Calculations on Ta<sub>4</sub>Nb<sub>5</sub> (I4/mmm) with r²SCAN+SOC yield a DOS within ~0.2 eV of E<sub>F</sub> of 1.365 states/eV per atom.
Calculations on Ta2W (Cmcm) with HSE06 yield a DOS within ~0.2 eV of E<sub>F</sub> of 0.669 states/eV per atom.
Calculations on a two-dimensional (2D) nanosheet of MnCoS<sub>2</sub> (P-4m2) (1 layer) with r²SCAN+D3(BJ) yield a DOS within ~0.2 eV of E<sub>F</sub> of 0.557 states/eV per atom.
Calculations on the (110) facet of SnTe<sub>3</sub> (P4/mmm) (15.7 Å film) with r2SCAN (remark: doubtful) yield a DOS within ~0.2 eV of E<sub>F</sub> of 0.346 states/eV per atom.
With r²SCAN+D3(BJ), we obtain for TaPtSe<sub>2</sub>Te<sub>2</sub> (Pm) (remark: doubtful: the average over energy may be far from the value at the Fermi level itself, and can even change the other way) a DOS within ~0.2 eV of E<sub>F</sub> of 0.514 states/eV per atom.
With PBEsol, we obtain for Mg<sub>3</sub>RhCu<sub>2</sub>In<sub>3</sub> (P-62m) (remark: doubtful) a DOS within ~0.2 eV of E<sub>F</sub> of 0.362 states/eV per atom.
With vdW-DF2, we obtain for Sr<sub>2</sub>IrNiO<sub>6</sub> (I4/m) a DOS within ~0.2 eV of E<sub>F</sub> of 0.257 states/eV per atom, a spin polarisation near the Fermi level of 39.64 % and a largest atomic spin magnetic moment of 1.655 μ_B.
With HSE06, we obtain for the (001) facet of Cu<sub>2</sub>In (Cmcm) (6.4 Å film) (remark: doubtful) a DOS within ~0.2 eV of E<sub>F</sub> of 0.410 states/eV per atom.
Calculations on 1T''-VTe<sub>2</sub> with LDA yield a DOS within ~0.2 eV of E<sub>F</sub> of 0.697 states/eV per atom, a spin polarisation near the Fermi level of -1.79 % and a largest atomic spin magnetic moment of 0.581 μ_B.
Calculations on the LaTeSe₂O(100) surface (P4/nmm) (t_film = 6.2 Å) with PBEsol yield a DOS within ~0.2 eV of E<sub>F</sub> of 0.406 states/eV per atom.
Calculations on CsVSe<sub>2</sub> (C2/c) with PBEsol+SOC yield a DOS within ~0.2 eV of E<sub>F</sub> of 0.634 states/eV per atom, a largest atomic spin magnetic moment of 0.674 μ_B and a largest single-atom μ<sub>orb</sub> (magnitude) of 0.004 μ_B.
With r2SCAN, we obtain for the (110) surface of BaCaAu2 (P4/mmm) (8.0 Å film) a DOS within ~0.2 eV of E<sub>F</sub> of 0.693 states/eV per atom.
With r2SCAN, we obtain for the (110) facet of VRh<sub>2</sub>Ga (P4/mmm) (7.9 Å film) a DOS within ~0.2 eV of E<sub>F</sub> of 0.787 states/eV per atom.
With r²SCAN+SOC, we obtain for Zr<sub>5</sub>Se<sub>4</sub> (I4/m) a DOS within ~0.2 eV of E<sub>F</sub> of 0.627 states/eV per atom.
Calculations on the (001) surface of Zr6Zn5In (Immm) (13.1 Å film) with r²SCAN+SOC yield a DOS within ~0.2 eV of E<sub>F</sub> of 0.826 states/eV per atom.
With PBEsol, we obtain for the (10-11) facet of AlB2-type ZrB<sub>2</sub> (6.5 Å film) a DOS within ~0.2 eV of E<sub>F</sub> of 0.327 states/eV per atom.
With HSE06, we obtain for the (110) surface of Ti2CrIr (Fm-3m) (4.3 Å film) a DOS within ~0.2 eV of E<sub>F</sub> of 0.540 states/eV per atom, a spin polarisation near the Fermi level of 9.69 % and a largest atomic spin magnetic moment of 3.824 μ_B.
Calculations on the (100) surface of VGe2 (I4/mmm) (6.5 Å film) with HSEsol yield a DOS within ~0.2 eV of E<sub>F</sub> of 0.429 states/eV per atom.
With r²SCAN+SOC, we obtain for the (100) facet of SrYGa<sub>4</sub> (I-4m2) (8.4 Å film) a DOS within ~0.2 eV of E<sub>F</sub> of 0.507 states/eV per atom.
Calculations on TbTiSi (P4/nmm) with r2SCAN yield a DOS within ~0.2 eV of E<sub>F</sub> of 0.806 states/eV per atom, a spin polarisation near the Fermi level of -12.97 % and a largest atomic spin magnetic moment of 6.029 μ_B. Experiment gives it an ordered moment of 8.5 μB (for Tb, 2 K, neutron powder diffraction).
With HISS, we obtain for a film with its surfaces parallel to the (010) planes of Mg<sub>2</sub>Zn<sub>3</sub>Al<sub>2</sub> (about 10 Å thick (on the ordered crystal's own axes)) a DOS within ~0.2 eV of E<sub>F</sub> of 0.364 states/eV per atom.
Calculations on the (110) facet of Au<sub>5</sub>Ag<sub>4</sub>Al (P4/mmm) (8.3 Å film) with r2SCAN (remark: doubtful) yield a DOS within ~0.2 eV of E<sub>F</sub> of 0.234 states/eV per atom.
Calculations on the (100) facet of CrRu<sub>2</sub> (Pnma) (7.7 Å film) with r²SCAN+rVV10 yield a DOS within ~0.2 eV of E<sub>F</sub> of 1.076 states/eV per atom.
With WC, we obtain for YPdZn (P-62m) a DOS within ~0.2 eV of E<sub>F</sub> of 0.717 states/eV per atom.